DFT results

When ordered Mg0.25Cd0.25Zn0.5Te0.25Se0.75 in Cm, no. 8 (+0.75% shear strain between [010] and [001]) is calculated with DD-r²SCANH, the theoretical Eg^dir is 2.626 eV.

When CsSnFBr2 in P21/m (at 3 GPa) is calculated with r2SCAN, the mean atomic volume is 27.9 Å³ per atom.

We ran MGGAC on Hf2TiS2Se4 in P3m1 (-4.5% biaxial strain in the (0001) plane) and found that its N(E) within ~0.2 eV of EF is 0.112 states/eV per atom.

We ran PET-OMAD-S (machine-learned potential) on RuPt2Li in P4/mmm, no. 123 (remark: without LO-TO splitting) and found that its highest optical phonon frequency at Γ is 415 cm⁻¹.

In experiments on K3VO4 (I-42m), the volume is 17.82 Å³/atom (diffraction). When tripotassium orthovanadate in I-42m, no. 121 is calculated with PET-OMat-S (machine-learned potential), the mean atomic volume is 21.0 Å³ per atom.

We ran LDA on BaCu2Al in R-3m (+2.25% uniaxial strain along [0001]) and found that its N(E) within ~0.2 eV of EF is 0.499 states/eV per atom, its average band velocity magnitude at EF is 5.833 10⁵ m/s, its elastic strain energy is 2.659 meV per atom and its uniaxial stress σ (positive in tension) is 1.868 GPa.

When Ge3SeTe2 in P3m1, no. 156 is calculated with PET-OMat-S (machine-learned potential), the elastic stiffness c44 is 21.26 GPa, the polycrystalline Poisson's ratio ν (Hill average) is 0.259, the polycrystalline longitudinal elastic wave velocity vl is 3.042 km s⁻¹, the isotropic aggregate VS is 1.736 km s⁻¹ and the elastic Debye temperature θD is 191.9 K.

We ran ωB97X on GaAl2PAs2 in P3m1 and found that its theoretical Eg is 6.36 eV.

We ran r2SCAN on Ca3W2N6 in I4/mmm (-3.6% biaxial strain in the (001) plane) and found that its frequency of the lowest Γ-point optical mode (negative values denote imaginary frequencies) is 73.89 cm⁻¹.

We ran r2SCAN on Cu2Al3 in P-3m1, no. 164 and found that its c-axis resistivity scaling figure of merit (ρ0λ) is 15.41 10⁻¹⁶ Ω m².

When MoTiSe2Te2 in P2/m, no. 10 is calculated with rVV10, the frequency of the lowest Γ-point optical mode (negative values denote imaginary frequencies) is 82.13 cm⁻¹.

We ran PET-MAD-S 1.6 (machine-learned potential) on Rb2ZrClI5 in I4mm, no. 107 and found that its frequency of the highest optical mode at Γ in the computed cell is 311.6 cm⁻¹.

When LuNiGa in P-6m2, no. 187 (on the lattice of LaNiGa) is calculated with PBEsol, the theoretical Eg is 0.00 eV.

When TaSi2C3 in P3m1, no. 156 is calculated with LDA, the formation energy per atom is 0.00 eV/atom.

When Sc3Ga in I4/mmm, no. 139 is calculated with PBEsol (remark: doubtful), the Drude ħω_p (ab-plane component) is 2.434 eV.

When CuPbGeAs3 in P1, no. 1 is calculated with optB86b-vdW, the N(E) within ~0.4 eV of EF is 0.216 states/eV per atom.

We ran PET-OMat-S (machine-learned potential) on Ta8Ga in I4/mmm, no. 139 and found that its elastic stiffness c44 is 77.19 GPa, its polycrystalline Poisson's ratio ν (Hill average) is 0.374, its polycrystalline longitudinal elastic wave velocity vl is 3.929 km s⁻¹, its isotropic aggregate VS is 1.761 km s⁻¹ and its elastic Debye temperature θD is 225.8 K.

When CdSnO3 (R-3) is measured, the band gap is 3.07 eV (ilmenite). We ran HSE06 on ilmenite CdSnO3 in R-3 and found that its theoretical Eg is 2.80 eV.

When ordered SiMo0.5W0.5O5 in P-1, no. 2 is calculated with r2SCAN, the theoretical Eg is 2.39 eV.

When Ta2NbWSe6 in R3, no. 146 is calculated with PBEsol, the mean atomic volume is 19.7 Å³ per atom.

We ran PBEsol on MgCdZnO3 in P3m1, no. 156 (-1.5% biaxial strain in the (0001) plane) and found that its frequency of the lowest Γ-point optical mode (negative values denote imaginary frequencies) is 46.73 cm⁻¹, its lattice thermal conductivity (κxx + κyy + κzz)/3 at 300 K is 15.23 W m-1 K-1, its κ_lat ⊥ c at 300 K is 18.98 W m-1 K-1, its phonon thermal conductivity along the c-axis at 300 K is 7.743 W m-1 K-1 and its directionally averaged lattice thermal conductivity at 300 K without isotope scattering is 16.13 W m-1 K-1.

We ran PBEsol+SOC on ZrNbVN3 in P6322, no. 182 and found that its N(E) within ~0.4 eV of EF is 0.520 states/eV per atom, its max. atomic spin moment ms is 0.630 μB and its maximum absolute site-resolved orbital moment m_orb is 0.020 μB.

When W2MnRu in Fm-3m is calculated with PET-OMat-S (machine-learned potential), the formation energy per atom is 0.24 eV/atom.

When LaCo3Pd2 in Cmmm, no. 65 (-3% uniaxial strain along [010]) is calculated with r²SCAN+SOC, the N(E) within ~0.2 eV of EF is 0.814 states/eV per atom, the max. atomic spin moment ms is 1.898 μB and the maximum absolute site-resolved orbital moment m_orb is 0.077 μB.